{"compound": "B₅CN₄", "space_group": "Pmma, #51", "method": "DFT-r2SCAN", "volume [Å³/atom]": 6.0}
{"compound": "B₄Ga₃O₁₂Tl", "space_group": "R-3c, #167", "method": "r2SCAN+rVV10", "volume [Å³/atom]": 9.2}
{"compound": "NaGeS2", "space_group": "P2/m", "method": "DFT-HSE06", "volume [Å³/atom]": 24.5}
{"compound": "KSe₄Zr₂", "space_group": "Cmcm, #63", "method": "r2SCAN+rVV10", "volume [Å³/atom]": 29.4}
{"compound": "Cu₃Tb₇Te₁₂", "space_group": "P1, #1", "method": "r2SCAN+rVV10", "volume [Å³/atom]": 30.8}
{"compound": "In₃NaSe₃", "space_group": "Pnnm, #58", "method": "r2SCAN+rVV10", "volume [Å³/atom]": 26.7}
{"compound": "Al₇As₉Ga₂", "space_group": "P31m, #157", "method": "r2SCAN+rVV10", "volume [Å³/atom]": 22.7}
{"compound": "LiRhSeS", "space_group": "R3m", "method": "DFT-r2SCAN", "volume [Å³/atom]": 17.2}
{"compound": "CsCdIn2As3", "space_group": "P42/mmc", "method": "DFT-r2SCAN", "volume [Å³/atom]": 31.1}
{"compound": "AlF₃", "space_group": "P2₁/m, #11", "measured": "AlF3 (R-3c): volume 10.92 Å³/atom (diffraction)", "method": "DFT-r2SCAN", "volume [Å³/atom]": 13.4}
{"compound": "GaCH₃Te", "space_group": "P312, #149", "method": "r2SCAN+rVV10", "volume [Å³/atom]": 15.9}
{"compound": "AlO₄Ta", "space_group": "I4₁md, #109", "measured": "AlO4Ta (C2/m): volume 11.73 Å³/atom (diffraction)", "method": "DFT-r2SCAN", "volume [Å³/atom]": 10.3}
{"compound": "Al₂MgN₄Si", "space_group": "Pmn2₁, #31", "method": "DFT-r2SCAN", "volume [Å³/atom]": 10.5}
{"compound": "SbV₂", "space_group": "I4/mmm, #139", "system": "spin-unpolarized", "method": "DFT-r2SCAN", "volume [Å³/atom]": 17.3}
{"compound": "Au₃Cs₂Sb₃", "space_group": "C2, #5", "method": "r2SCAN+rVV10", "volume [Å³/atom]": 33.7}
{"compound": "FeHfSi", "space_group": "P-62m, #189", "method": "DFT-r2SCAN", "volume [Å³/atom]": 14.8}
{"compound": "CSTi₂", "space_group": "P6₃/mmc, #194", "measured": "volume 12.49 Å³/atom (diffraction)", "method": "DFT-r2SCAN", "volume [Å³/atom]": 12.5}
{"compound": "CoGe₂Ti", "space_group": "Pbam, #55", "method": "DFT-r2SCAN", "volume [Å³/atom]": 13.9}
{"compound": "BaCa₄N₆Si₂", "space_group": "C2/c, #15", "method": "DFT-r2SCAN", "volume [Å³/atom]": 15.2}
{"compound": "La₂MgN₄Si", "space_group": "P3₁21, #152", "method": "r2SCAN+rVV10", "volume [Å³/atom]": 14.7}
{"compound": "hexagonal Ga₂S₃", "measured": "Ga2S3 (Cc): volume 21.34 Å³/atom (294 K, diffraction)", "method": "DFT-r2SCAN", "volume [Å³/atom]": 22.0}
{"compound": "AuSe₂Sn₃", "space_group": "I4/mmm, #139", "method": "r2SCAN+rVV10", "volume [Å³/atom]": 24.7}
{"compound": "Ge₇P₆Zn₃", "space_group": "P-4m2, #115", "method": "DFT-r2SCAN", "volume [Å³/atom]": 20.6}
{"compound": "La6Ni10Br", "space_group": "Cmmm", "method": "DFT-r2SCAN", "volume [Å³/atom]": 20.8}
{"compound": "MoNb₃Te₂", "space_group": "P4mm, #99", "method": "r2SCAN+rVV10", "volume [Å³/atom]": 21.2}
{"compound": "GaTe₂Tl", "space_group": "C2, #5", "measured": "GaTe2Tl (I4/mcm): volume 30.48 Å³/atom (diffraction)", "method": "DFT-HSE06", "volume [Å³/atom]": 35.0}
{"compound": "SiTc₂Ti", "space_group": "Fm-3m, #225", "method": "DFT-r2SCAN", "volume [Å³/atom]": 13.7}
{"compound": "Nb₈O₂₄Sn₃Sr", "space_group": "P1, #1", "method": "DFT-r2SCAN", "volume [Å³/atom]": 13.0}
{"compound": "Cu2Ga2GeSiS8", "space_group": "P1", "method": "DFT-HSE06", "volume [Å³/atom]": 20.6}
{"compound": "NaLiTlMgSbSe4", "space_group": "R3m", "method": "DFT-r2SCAN", "volume [Å³/atom]": 25.5}
{"compound": "AuCu₂O₄", "space_group": "C2/c, #15", "method": "r2SCAN+U+rVV10", "volume [Å³/atom]": 10.9}
{"compound": "Hf₁₃N₂₄Y₁₀", "space_group": "P-3m1, #164", "method": "DFT-r2SCAN", "volume [Å³/atom]": 12.8}